{"compound": "Ti2CuAl3", "space_group": "R-3m", "system": "+2.25% biaxial strain in (11-20), no Poisson relaxation", "method": "EAM (force field)", "remark": "doubtful: it relaxed to a cell whose proportions differ from the given one's by over 8%; without LO-TO splitting", "highest optical phonon frequency at Γ [cm-1]": 413}
{"compound": "bismuth niobate", "space_group": "Pbcn", "method": "r2SCAN", "remark": "without LO-TO splitting", "highest optical phonon frequency at Γ [cm-1]": 767, "expt.": "BiNbO4 (Pnna): highest zone-centre phonon = 894 cm⁻¹ (powder, Raman scattering at room temperature)"}
{"compound": "magnesium indium selenide", "space_group": "I-42m", "method": "PBEsol", "remark": "without LO-TO splitting", "highest optical phonon frequency at Γ [cm-1]": 282}
{"compound": "Zn5STe4", "space_group": "I-4m2", "method": "PET-OMAD-S (machine-learned potential)", "remark": "without LO-TO splitting", "highest optical phonon frequency at Γ [cm-1]": 264}
{"compound": "LiAgB2Se4", "space_group": "I-4", "method": "PBEsol", "remark": "without LO-TO splitting", "highest optical phonon frequency at Γ [cm-1]": 597}
{"compound": "GaAl4Sb5", "space_group": "Cm", "method": "HSE06", "remark": "without LO-TO splitting", "highest optical phonon frequency at Γ [cm-1]": 327}
{"compound": "Ta4Rh3", "space_group": "P6/mmm", "method": "PET-OMat-S (machine-learned potential)", "remark": "without LO-TO splitting", "highest optical phonon frequency at Γ [cm-1]": 315}
{"compound": "Cs2TaSBr5", "space_group": "I4mm", "method": "r2SCAN", "remark": "without LO-TO splitting", "highest optical phonon frequency at Γ [cm-1]": 474}
{"compound": "magnesium telluride", "space_group": "F-43m", "system": "keeping the MnTe lattice", "method": "r2SCAN", "remark": "without LO-TO splitting", "highest optical phonon frequency at Γ [cm-1]": 253, "expt.": "unstrained MgTe (phase not stated): zone-centre TO phonon = 235 cm⁻¹ (300 K, Raman spectroscopy)"}
{"compound": "GeClBr", "space_group": "C2/m", "method": "r2SCAN+rVV10", "remark": "without LO-TO splitting", "highest optical phonon frequency at Γ [cm-1]": 287}
{"compound": "Ti2Cr", "space_group": "Cmcm", "method": "r2SCAN", "remark": "without LO-TO splitting", "highest optical phonon frequency at Γ [cm-1]": 282}
{"compound": "Cd4SSe3", "space_group": "Pm", "system": "(001) in-plane biaxial strain of -1.6%", "method": "r2SCAN", "remark": "without LO-TO splitting", "highest optical phonon frequency at Γ [cm-1]": 267}
{"compound": "Ga2Te2BrI", "space_group": "Cm", "system": "on the lattice of Al2Te2BrI", "method": "optPBE-vdW", "remark": "without LO-TO splitting", "highest optical phonon frequency at Γ [cm-1]": 267}
{"compound": "Ti3Ag", "space_group": "Pm-3n", "system": "-3% biaxial strain in (001), no Poisson relaxation", "method": "PET-OMat-S (machine-learned potential)", "remark": "without LO-TO splitting", "highest optical phonon frequency at Γ [cm-1]": 310}
{"compound": "Ag2LaYSe4", "space_group": "P2/m", "method": "PBEsol", "remark": "without LO-TO splitting", "highest optical phonon frequency at Γ [cm-1]": 185}
{"compound": "SbTe2", "space_group": "C2/m", "system": "keeping the AsTe2 lattice", "method": "PBEsol", "remark": "without LO-TO splitting", "highest optical phonon frequency at Γ [cm-1]": 162}
{"compound": "copper cadmium germanium sulfide", "space_group": "I-42m", "method": "PBEsol", "remark": "without LO-TO splitting", "highest optical phonon frequency at Γ [cm-1]": 369, "expt.": "Cu2CdGeS4 (Pmn21): highest zone-centre phonon = 388 cm⁻¹ (powder, 295 K, micro-Raman)"}
{"compound": "bixbyite In2O3", "space_group": "Ia-3", "method": "PBEsol", "remark": "without LO-TO splitting", "highest optical phonon frequency at Γ [cm-1]": 598, "expt.": "highest zone-centre phonon = 628 cm⁻¹ (cubic bixbyite, powder, 300 K, Raman scattering)"}
{"compound": "Sn3Si2Ge", "space_group": "Imm2", "system": "(001) in-plane biaxial strain of -1.5%", "method": "HSE06", "remark": "without LO-TO splitting", "highest optical phonon frequency at Γ [cm-1]": 400}
{"compound": "lutetium monosilicide", "space_group": "Cmcm", "method": "PBEsol", "remark": "without LO-TO splitting", "highest optical phonon frequency at Γ [cm-1]": 370}
{"compound": "LaAuSTe", "space_group": "R-3m", "method": "r2SCAN+D3(BJ)", "remark": "without LO-TO splitting", "highest optical phonon frequency at Γ [cm-1]": 251}
{"compound": "W3N", "space_group": "P6_322", "method": "HSE06", "remark": "without LO-TO splitting", "highest optical phonon frequency at Γ [cm-1]": 648}
{"compound": "CdSn3S4", "space_group": "P4/mmm", "method": "PBEsol", "remark": "without LO-TO splitting", "highest optical phonon frequency at Γ [cm-1]": 237}
{"compound": "BaMgTl3", "space_group": "I-4m2", "method": "PBEsol", "remark": "without LO-TO splitting", "highest optical phonon frequency at Γ [cm-1]": 169}